Simulation summary

crystal & symmetry & case & measured & functional & remark & result \\
\hline
trigonal ZrTiSe₄ & P3̄m1, no. 164 & - & - & PBE+D3(BJ) & - & calculated energy band gap 0.00 eV \\
trigonal Nb₄S₃Se₄Te & P3m1, no. 156 & lattice fixed to that of Mo₄S₃Se₄Te & - & rev-vdW-DF2 & - & average nearest-neighbour interatomic distance 2.534 Å; Nb-site bond length averaged over the 6 nearest neighbours 2.564 Å \\
trigonal RuCoVSi₆ & P3m1, no. 156 & - & - & PET-OMat-S (machine-learned potential) & without LO-TO splitting & highest optical phonon frequency at Γ 389 cm-1 \\
WSnTe₄ & - & free-standing 2D crystal & - & DFT-PBEsol & - & electron work function 4.76 eV \\
orthorhombic FeNiB₂ & Amm2, no. 38 & -0.5% biaxial strain parallel to (001) & - & MACE-MPA-0 (machine-learned potential) & - & ΔE vs. the undeformed cell 0.471 meV atom⁻¹; average of the two in-plane principal stresses (tension taken as positive) -1.961 GPa \\
monoclinic Al₅P₂As₂Sb & Cm, no. 8 & lattice fixed to that of Ga₅P₂As₂Sb & - & DFT-PBEsol & doubtful: the gap is so narrow that the bands may be crossed or inverted & calculated energy band gap 0.10 eV \\
hexagonal HfMoN₂ & P6̄m2, no. 187 & shear strain of +3% between the [112̄0] and [11̄00] directions & - & DFT-PBEsol & - & average nearest-neighbour interatomic distance 2.076 Å; minimum first-shell distance around Hf 2.079 Å; longest Hf–X distance (X = first-shell neighbor) 2.191 Å \\
monoclinic GeSiN₂O & Cm, no. 8 & -1.5% biaxial strain parallel to (100) & - & DFT-PBEsol & - & direction-averaged hole mass m_h (harmonic mean) 1.817 m_e; ΔE vs. the undeformed cell 5.553 meV atom⁻¹; average of the two in-plane principal stresses (tension taken as positive) -4.495 GPa \\
tetragonal Sr₂PbTiO₆ & P4/mmm, no. 123 & - & - & DFT-PBEsol & - & bulk modulus B_0 148 GPa \\
Cd4Se3Te & P3m1 & -2.4% biaxial strain in the (0001) plane & - & PET-OMAD-S (machine-learned potential) & - & ΔE vs. the undeformed cell 8.543 meV atom⁻¹; average of the two in-plane principal stresses (tension taken as positive) -1.924 GPa \\
cubic NiPt & Pm3̄m, no. 221 & - & - & AM05 & - & D(E) averaged from about 0.2 eV below to about 0.2 eV above E_F 1.646 states/eV per atom; average electron speed at the Fermi level 3.234 10⁵ m/s; E − E(CuPt-type) 42.57 meV atom⁻¹ \\
HfN & P63/mmc & - & HfN (Fm-3m): volume 11.53 Å³/atom (diffraction) & DFT-PBE & - & volume per atom 12.2 Å³/atom \\